Calculated properties

At the DFT-r2SCAN level, N on the O site (4-fold site) in LiMnVO4 [Cmcm] (doped with 4.17% nitrogen) (remark: not the ground state) shows a net μ_spin per cell of 29 Bohr magnetons and a maximum local spin moment of 4.043 Bohr magnetons.
At the DFT-PBEsol level, NiFe(001) [Pmma] (film thickness 4.3 Å) shows a density of states N(E) averaged over approximately E_F ± 0.2 eV of 0.699 states/eV per atom, a DOS spin polarization near E_F of -48.95 % and a maximum local spin moment of 2.812 Bohr magnetons.
At the DFT-PBE level, a nanosheet of Si4SeS7 shows a ΔE_f of -0.64 eV/atom.
At the r²SCAN+D3(BJ) level, the neutral Ta self-interstitial in TaMoSe4 [P-6m2] (24-atom supercell) shows a density of states N(E) averaged over approximately E_F ± 0.4 eV of 0.289 states/eV per atom.
At the DFT-PBEsol level, HfN [Immm] shows a density of states N(E) averaged over approximately E_F ± 0.4 eV of 0.295 states/eV per atom, a polarization-averaged intraband plasma energy of 9.370 eV and a ρ × λ (directional average) of 6.448 10⁻¹⁶ Ω m². Measurements on HfN (Fm-3m) find a plasma energy of 7.3 eV (film, 295 K, Drude-Lorentz fit to published optical spectra).
At the SCAN level, Tl2ZnCl4 [P2_1] (remark: doubtful: it includes the strain energy of another functional's geometry) shows a ΔE_f of -1.25 eV/atom.
At the DFT-PBEsol level, PbBi(001) [Fm-3m] (film thickness 16.0 Å) shows a mean distance to the closest neighbouring atom of 3.140 Å, a slab thickness between the outermost nuclei of 13.28 Å and a min. internuclear distance of 3.060 Å.
At the DFT (LDA) level, a film, in (110) orientation, of CsCl (thickness t ≈ 8 Å) shows a computed E_g^dir of 4.421 eV.
At the DFT-PBEsol level, a neutral Al vacancy in B20 AlPt [P213] (32-atom cell) (remark: doubtful) shows a density of states N(E) averaged over approximately E_F ± 0.4 eV of 0.330 states/eV per atom.
According to DFT-PBE, the neutral Cu vacancy in MnCuAl4 [I422] (24-atom supercell) has a mean outward relaxation of the nearest neighbours around the defect of -0.052 Å and a largest displacement of a host atom of 0.100 Å.
At the DFT-PBEsol level, hcp Zn(0001) (film thickness 9.9 Å) shows a workfunction of 4.39 eV. When the (0001) surface of Zn (P63/mmc) is measured, the work function is 4.26 eV ((0001) face, photoelectric).
According to DFT-HSE06, the neutral Au self-interstitial in SrAu2O4 [I4_1/a] (28-atom supercell) has a computed maximum bandgap in the neighbourhood of the Fermi energy of 1.922 eV, a computed ε(lowest unoccupied) − ε(highest occupied) of 0.376 eV, a net μ_spin per cell of 0.997 Bohr magnetons and a maximum local spin moment of 0.221 Bohr magnetons.
According to DFT-PBE, L10 NiPt(110) (film thickness 9.6 Å) has a specific surface energy of 2.03 J/m2.
At the DFT-PBE level, the neutral As vacancy in CaAuAs [P6_3/mmc] (24-atom supercell) (remark: doubtful: the moment doesn't fit the electron count, so bands are partly filled on this k-mesh) shows a net μ_spin per cell of 0.618 Bohr magnetons and a maximum local spin moment of 0.068 Bohr magnetons.
At the DFT-PBEsol level, LaSi2TaO8(100) [I-4m2] (film thickness 3.4 Å) shows an electron affinity of 4.96 eV.
At the DFT-PBE level, a nanosheet of Bi4SeTe5 shows an electron affinity of 4.44 eV.
According to PBE+D3, Rb2SeBr3Cl3 [R-3m] has a computed band gap of 1.90 eV.
At the PW91 level, a (0001) film of Mg3Sn (about 13 Å thick, with Zn for the outermost Mg) shows a workfunction of 4.23 eV.
According to DFT-PBEsol, tetragonal BaNi2As2(100) (film thickness 8.3 Å) has a workfunction of 3.76 eV.
At the PBE+D3 level, As on the S site (site 1 of 2) in SnSTe [P3m1] (1 out of 8) shows a density of states N(E) averaged over approximately E_F ± 0.4 eV of 0.401 states/eV per atom.
According to DFT-HSE06, GaAlNP [P3m1] has a computed band gap of 0.27 eV.
According to PET-OMAD-S (machine-learned potential), Ga3AlAs3N [Pm] has a volume per atom of 19.3 Å³ per atom.
According to DFT (LDA), HfMoCN(11-20) [P3m1] (film thickness 4.4 Å) has a mean distance to the closest neighbouring atom of 2.056 Å, a slab thickness between the outermost nuclei of 3.010 Å and a min. internuclear distance of 1.999 Å.
According to DFT (LDA), the neutral Li vacancy (2-fold site) in α-Li3N (32-atom supercell at +1% equibiaxial strain parallel to (0001), Li-rich growth conditions) (remark: doubtful: it includes the strain energy of another functional's geometry) has an E_f of 3.10 eV.